Simulation summary

Within PBE, a phosphorus substitutional on oxygen (PO) (site 2 of 3) in Ir₃RhO₈ (Cmmm) (1 in 16) is found to have a density of states within about 0.4 eV of the Fermi energy of 0.469 states/eV per atom.
YSb (Immm) was studied in PBE, where its unit-cell edge length a equals 4.387 Å, its lattice parameter b equals 4.388 Å, its lattice constant c equals 6.204 Å, its density ρ equals 5.858 g/cm^3, its average nearest-neighbor distance ⟨d_NN⟩ equals 3.102 Å and its average distance from Sb to its 6 nearest neighbors equals 3.102 Å. As measured, YSb (Fm-3m) has a density of 5.97 g/cm³ (298 K).
Within PBEsol, a freestanding sheet of Ti₄S₄TeSe₃ (remark: doubtful) is found to have a workfunction of 5.39 eV.
Within HSE06@PBE, HP3-SiS₂(110) (10.0 Å film) is found to have a calculated lowest direct bandgap of 3.610 eV.
monoclinic CoGe(110) (7.1 Å film) was studied in r2SCAN, where its density of states within about 0.2 eV of the Fermi energy equals 0.679 states/eV per atom.
ordered Mg₀.₅Zn₀.₅O(112̄0) (R3̄m) (7.5 Å film) was studied in PBE, where its ionisation energy equals 4.27 eV.
Within PBE, Ga substituting for Cd in CdNiS2 (P3m1) (11.1% Ga) is found to have a unit-cell edge length a of 3.861 Å, a lattice constant c of 6.384 Å, an average distance from the dopant site to its 4 nearest neighbors of 2.311 Å and a change in cell volume per atom of -1.400 %.
Within PBE, Cd₅SSe₂Te₂(112̄0) (R3m) (6.7 Å film) is found to have a calculated bandgap of 1.43 eV.
Within PBE, Ba2HfZrO6 (P4/mmm) is found to have a calculated largest spacing between adjacent energy levels near the Fermi level of 3.237 eV and a calculated energy separation between the highest filled and lowest empty states of 3.237 eV.
Within HSE06@PBE, matlockite PbFCl(100) (10.2 Å film) is found to have a conduction band minimum below the vacuum level of 2.57 eV.
Within PBE, GeCSi₁₄ (Pm) is found to have a density ρ of 2.584 g/cm^3, an average nearest-neighbor distance ⟨d_NN⟩ of 2.263 Å, a unit-cell edge length a of 7.584 Å, a lattice parameter b of 3.788 Å, a lattice constant c of 11.34 Å and a conventional unit-cell parameter β of 109.5 deg.
Ga4Al4N2As5P (Cm) was studied in PBE, where its density ρ equals 4.386 g/cm^3, its average nearest-neighbor distance ⟨d_NN⟩ equals 2.162 Å, its unit-cell edge length a equals 10.65 Å, its lattice parameter b equals 7.635 Å, its lattice constant c equals 7.643 Å and its conventional unit-cell parameter β equals 90.13 deg.
The (11-20) surface of MgY2C2 (P-6m2) (5.6 Å film) was studied in r2SCAN, where its workfunction equals 3.22 eV.
Al₄Li₅(101̄0) (P3̄m1) (3.8 Å film) was studied in SevenNet-0 (machine-learned potential), where its E_surf equals 0.70 J/m².
ordered Ga₀.₂₅Al₀.₇₅N(010) (Cm) (7.8 Å film) was studied in PBE, where its conduction band minimum below the vacuum level equals 3.14 eV.
Within r2SCAN, the (001) surface of rock-salt HfN (Fm-3m) (13.5 Å film) (remark: doubtful: it includes the strain energy of another functional's geometry) is found to have an E_surf of 1.64 J/m².
Within PBEsol, NiCoFeMn(110) (Pmm2) (4.0 Å film) (remark: doubtful) is found to have a density of states within about 0.2 eV of the Fermi energy of 1.070 states/eV per atom.
Within PBE, Ir₆NbScB (F4̄3m) is found to have a unit-cell edge length a of 8.039 Å.
chalcopyrite MgSiN₂(110) (I4̄2d) (9.8 Å film) was studied in PBEsol, where its calculated bandgap equals 2.63 eV. Experimentally, bulk MgSiN2 (wurtzite-type superstructure, orthorhombic, Pna21) has a band gap of 5.6 eV (powder, X-ray absorption and emission spectroscopy).
A cadmium substitutional on gallium (CdGa) in GaScAlN₃ (I4mm) (1 in 5) was studied in LDA (remark: doubtful: it includes the strain energy of another functional's geometry), where its ΔE_sub equals 2.81 eV.
hexagonal NbSi₂(0001) (17.5 Å film) was studied in LDA, where its density of states within about 0.2 eV of the Fermi energy equals 0.606 states/eV per atom.
Within LDA, a sheet of orthorhombic GeS (Pnma) (1 layer) is found to have an ionisation energy of 5.46 eV. Experiment gives GeS (orthorhombic (GeS-type, Pnma)) an ionisation energy of 5.7 eV (photoemission).
Within r2SCAN, Co2Ni2PtCuAl6 (Pmm2) (remark: doubtful: it includes the strain energy of another functional's geometry) is found to have a formation energy of -0.63 eV per atom.
Within PBE, rutile-type WO₂(100) (5.0 Å film) is found to have an average nearest-neighbor distance ⟨d_NN⟩ of 1.955 Å, a slab thickness between the outermost nuclei of 5.160 Å and a closest atom–atom distance of 1.954 Å.
A freestanding sheet of ordered Cd₀.₅Zn₀.₅Cl₂ (C2/m) (1 layer) was studied in PBEsol+D3(BJ), where its ionisation energy equals 7.90 eV.
Pt6GeSi2 (P-6) was studied in r2SCAN, where its atomic volume equals 14.9 Å^3/atom.
ordered Sc₀.₅In₀.₅N (C2/m) was studied in PBEsol, where its effective mass of electrons equals 0.59 m_0.
Be₄Mg₂P₃N(010) (Cm) (3.5 Å film) was studied in PBEsol, where its conduction band minimum below the vacuum level equals 3.02 eV.
Within PET-OMat-S (machine-learned potential), ordered RuGe₀.₅Si₀.₅(100) (P2₁) (4.8 Å film) is found to have an E_surf of 1.72 J/m².
Sn₂Pb₃Se₃S₂ (Cm) was studied in r2SCAN, where its density ρ equals 6.895 g/cm^3, its average nearest-neighbor distance ⟨d_NN⟩ equals 2.847 Å, its unit-cell edge length a equals 14.11 Å, its lattice parameter b equals 4.260 Å, its lattice constant c equals 10.67 Å and its conventional unit-cell parameter β equals 119.4 deg.
Within r2SCAN, a silicon substitutional on boron (SiB) in hexagonal Mg₃BN₃ (1 in 8) (remark: doubtful: it includes the strain energy of another functional's geometry) is found to have a ΔE_sub of 2.82 eV.
Ca3MgF8 (Pm-3m) was studied in PET-MAD-S 1.6 (machine-learned potential), where its atomic volume equals 12.6 Å^3/atom.